Computed values

Formula & Symmetry & Case & Functional & Calculated smallest direct gap [eV] & measured \\
\hline
trigonal ordered Mg$_{0.5}$Zn$_{0.5}$O & P3m1 & (11-20) surface, 4.9 Å thin film & PBE0@PBE & 4.643 & Mg0.5Zn0.5O (alloy, P63mc): band gap 4.5 eV (film) \\
tetragonal ZrGeO$_{4}$ & I-4m2 & (100) surface, 3.9 Å thin film & HSEsol & 4.848 & - \\
reidite (ZrSiO$_{4}$) & - & (101) surface, 12.9 Å thin film & r²SCAN+rVV10 & 4.096 & - \\
rhombohedral ordered Ga$_{0.5}$Al$_{0.5}$P$_{0.5}$Sb$_{0.5}$ & R3m & (11-20) surface, 8.2 Å thin film & HSE06@PBE & 1.736 & - \\
PbCdSSe & R3m & (11-20) surface, 8.1 Å film & HSE06@PBE & 2.476 & - \\
defect stannite In$_{2}$ZnSe$_{4}$ & - & (101) surface, 5.2 Å thin film & HSE06@PBE & 2.447 & In2ZnSe4 (I-42m): band gap 1.82 eV (film, 293 K, optical absorption) \\
BiCuSeO & P4/nmm & - & DFT-HSE06 & 1.519 & - \\
phenacite-type Ge$_{3}$N$_{4}$ & - & (0001) surface, 7.7 Å thin film & HSE06@PBE & 2.028 & - \\
AlInO3 & P63/mmc & (10-10) surface, 11.3 Å film & HSE06@PBE & 3.027 & - \\
alpha-MoHg$_{2}$O$_{4}$ & - & - & HSE06@PBE & 2.671 & - \\
rhombohedral Al$_{2}$CTe & R3m & - & PBE0 & 1.721 & - \\
WZ InP & - & - & DFT-PBE & 0.709 & InP (P63mc): band gap 1.42 eV (nanostructure, 300 K, photoluminescence) \\